Calculated properties

Formula  Symmetry  Case  Theory  Remark  Highest-frequency Γ mode without LO–TO splitting [cm^-1]  measured
SnPtS3Se  Cm, No. 8  +1% [001] uniaxial strain  r2SCAN+D3(BJ)  without LO-TO splitting  332  -
Ge7C  Amm2, No. 38  -  HSE06  without LO-TO splitting  553  -
RuNO2F6  Cmmm, No. 65  at a pressure of 1.5 GPa  HSE06+D3(BJ)  without LO-TO splitting  2529  -
ScAu4In  Cmmm, No. 65  -  PBEsol  without LO-TO splitting  219  -
TiRuNiAl  F-43m, No. 216  constrained to the HfRuNiAl lattice  PET-OMat-S (machine-learned potential)  without LO-TO splitting  261  -
Ti3Ru  Immm, No. 71  -  MACE-MPA-0 (machine-learned potential)  without LO-TO splitting  219  -
MgAl2Se4  I-42m  -  HSE06  without LO-TO splitting  422  -
CuAl2-type Ta2Ni  I4/mcm  +1% biaxial strain in the (100) plane  EAM (force field)  without LO-TO splitting  292  -
AgSn2  Fm-3m, No. 225  -0.8% (111) biaxial strain  r2SCAN  without LO-TO splitting  115  -
orthorhombic SiS2  Ibam  +3% uniaxial strain along [100]  optPBE-vdW  without LO-TO splitting  594  unstrained SiS2 (bulk chain structure of edge-sharing tetrahedra, Ibam): highest zone-centre phonon = 630 cm⁻¹ (Raman)
MgBe5S2Te4  P3m1, No. 156  -  PBEsol  without LO-TO splitting  604  -
2H-stannic sulfide  -  -  rVV10  without LO-TO splitting  313  highest zone-centre phonon = 339 cm⁻¹ (single crystal, room-temperature far-infrared reflectivity)
Ga2BP3  P3m1, No. 156  -0.75% (0001) biaxial strain  r2SCAN  without LO-TO splitting  727  -
tetraindium tritelluride  R-3m, No. 166  -  r2SCAN  without LO-TO splitting  119  -
V2MoS5Te  P3m1, No. 156  -  r2SCAN+D3(BJ)  without LO-TO splitting  459  -
Ca4Bi2O  I4/mmm  +4.5% shear strain between [100] and [001]  PBEsol  without LO-TO splitting  313  -
KTlPb2Cl6  R3, No. 146  +3% (10-10) biaxial strain, out-of-plane dimension fixed  PBEsol  without LO-TO splitting  221  -
Hf2TiZr6Ag3  Cmmm  -  PBEsol  without LO-TO splitting  208  -
Ag2HgCl2Br2  C2  +2.25% shear strain between [001] and [010]  r2SCAN  without LO-TO splitting  217  -
BaSr2SnN  P4/mmm, No. 123  -  MACE-MPA-0 (machine-learned potential)  without LO-TO splitting  149  -
ScIrGa2  Cmcm, No. 63  under uniaxial strain of +3% in the [010] direction, other dimensions fixed  PBEsol  without LO-TO splitting  231  -
Cs2CaCl2I2  I4/mmm, No. 139  under uniaxial strain of +3% in the [100] direction, other dimensions fixed  r2SCAN  without LO-TO splitting  235  -
B3As2Sb  I-4m2, No. 119  [001]–[110] shear strain: +6.75%  PBEsol  without LO-TO splitting  699  -
Hf2TiCN2  Imm2, No. 44  -  SevenNet-l3i5 (machine-learned potential)  without LO-TO splitting  601  -